Simulation summary

DD-RSH-CAM with spin-orbit coupling gives scandium niobate [#109] a calculated energy by which the lowest direct gap exceeds the band gap with the DD-RSH-CAM functional of 0.17 eV. Boltzmann transport with scattering in proportion to the density of states (r2SCAN's bands fitted to HSE06's, without spin-orbit coupling) gives strontium lead telluride (Sr3PbTe4) [#166] (temperature: 600, bands: hse06, doping: 21) a thermoelectric power for 10²¹ electrons/cm³ at 600 K assuming a relaxation time inversely proportional to the density of states of -18 μV K⁻¹ and a thermoelectric power for 10²¹ holes/cm³ at 600 K assuming a relaxation time inversely proportional to the density of states of 29 μV K⁻¹. DFT-r2SCAN gives Pt5AsSe3 [#4] a magnetization M of 0.00 μB per atom. Meep, on r2SCAN predicts that pyrochlore bismuth ruthenate (gap: HSE06, wavelength: 248, period: 100, width: 30, height: 150) has a WGP ER (λ = 248 nm) of 40.1 dB and a pass-axis transmittance of the wire grid at 248 nm of 42 %. r2SCAN+rVV10 predicts that potassium tin antimonide (K2SnSb2) [#72] has a magnetization M of 0.00 μB per atom. strained cells' stresses (r2SCAN+rVV10) gives bismuth iridium selenide (BiIrSe3) [#62] (temperature: 600, bands: hse06, carriers: electrons, doping: 19) a longitudinal elastic modulus (AMSET input) of 102 GPa. r2SCAN+rVV10 predicts that LuCuZnTe3 [R3m] has a theoretical density of 6.96 g cm⁻³, an E_hull (compound itself excluded from the hull) of 31 meV per atom and a cohesive energy per atom of 3.80 eV atom⁻¹. DFT-r2SCAN predicts that Au4Cd3Zn [P-3m1] has a theoretical density of 12.77 g cm⁻³, an E_hull (compound itself excluded from the hull) of 18 meV per atom, a cohesive energy per atom of 2.50 eV atom⁻¹ and a density of states at the Fermi energy of 0.32 per eV per atom. DFT-r2SCAN gives lead magnesium oxide (PbMg2O4) [#74] a bulk elastic modulus of 131 GPa. HSE06 with independent particles, at long wavelengths predicts that aluminum arsenate [#65] (wavelength: 589) has a HSE06 independent-particle refractive index in the long-wavelength limit of 1.85 and a zero-frequency IPA birefringence from the HSE06 band structure of 0.091. In the lab, AlAsO4 (trigonal, P3121) shows a refractive index of 1.596 (at 589.6 nm). an independent-particle absorption spectrum (r2SCAN, shifted to HSE06's gap) gives PtGaIrSiS2 [#4] (gap: own, wavelength: 248, thickness: 500) a calculated optical absorption edge minus bandgap of 0.08 eV, a refractive index at 248 nm of 3.03 and a Δn at 248 nm of 1.054. DFT-r2SCAN predicts that Na2Li2Ba5Pb2Sb4 [P-3m1] has a V/N of 34.5 Å3/atom. DFT-r2SCAN predicts that Zr4CN3 [P63/mmc] has a theoretical density of 7.07 g cm⁻³, an E_hull (compound itself excluded from the hull) of 118 meV per atom, a cohesive energy per atom of 7.22 eV atom⁻¹ and a density of states at the Fermi energy of 0.29 per eV per atom. G0W0 with spin-orbit coupling predicts that cadmium zinc sulfide (Cd4ZnS5) [#82] has a calculated bandgap of 2.52 eV. DD-r2SCANH with spin-orbit coupling gives rosiaite (lead metaantimonate) a calculated bandgap of 4.15 eV. Experiment gives it an optical gap of 3.54 eV (taking the edge as indirect, at an unstated temperature, by diffuse reflectance, on a powder). phonons alone in r2SCAN, at 300 K gives the Y-Mg-Zn compound Y2Mg2Zn15 [#166] an electron λ_mfp (300 K, r2SCAN, any SOC correction applied) of 12.0 nm and a ρ_ph(300 K) of 17.85 μΩ·cm. optB86b-vdW predicts that TiSiTe [#139] has a V/N of 20.4 Å3/atom. DFT-r2SCAN gives a (501)-oriented surface of CuBe3BS5 [#20] a surface energy σ of 0.65 J m⁻². DFT-r2SCAN gives tantalum molybdenum carbide (Ta2Mo2C3) [#12] a magnetization M of 0.00 μB per atom. an optimally tuned hybrid (PBE-based, with a spin-orbit correction) predicts that copper(I) azide [#141] has a calculated energy difference ΔE_g between the smallest direct and fundamental band gaps using the optimally tuned (OT) hybrid of 0.00 eV. DFT-r2SCAN gives cesium tin germanide (Cs2SnGe) [#112] (temperature: 300) a max. principal κ_L (300 K, BTE, r2SCAN) of 0.27 W/m-K, an isotropic average of the lattice thermal conductivity tensor at 300 K without isotopic disorder (phonon Boltzmann equation, r2SCAN meta-GGA) of 0.25 W/m-K, a four-phonon scattering fraction for heat-carrying modes at 300 K from the Boltzmann transport equation with r2SCAN of 8.0 %, a MFP below which phonons contribute 50% of κ_lat at 300 K (r²SCAN, BTE) of 18.7 nm, an aa component of the lattice thermal conductivity tensor at 300 K (BTE with r2SCAN force constants) of 0.24 W/m-K and a b-axis κ_l at T = 300 K obtained by solving the BTE with the r²SCAN functional of 0.24 W/m-K. DFT-r2SCAN predicts that KBa2CrNbReO9 [#156] has an E_f of -2.64 eV atom⁻¹. r2SCAN+U predicts that platinum titanium oxide (PtTiO4) [#65] (temperature: 300) has a largest principal value of the r2SCAN+U BTE lattice thermal conductivity tensor at 300 K of 48.72 W/m-K, an average κ_L at 300 K without isotope scattering (r2SCAN+U, phonon BTE) of 29.60 W/m-K, a four-phonon contribution to the total scattering rate of heat-carrying phonons at 300 K (BTE, r2SCAN+U) of 5.7 %, a Λ_50 (r2SCAN+U phonon BTE, 300 K) of 54.5 nm, a BTE-calculated LTC along the a axis at 300 K using r2SCAN+U of 19.48 W/m-K and a b-axis κ_L at 300 K from the phonon BTE with r2SCAN+U of 19.86 W/m-K. r2SCAN+rVV10 gives silicon disulfide [#26] a V/N of 21.5 Å3/atom. In experiments on SiS2 (I-42d), the volume is 21.34 Å³/atom (diffraction).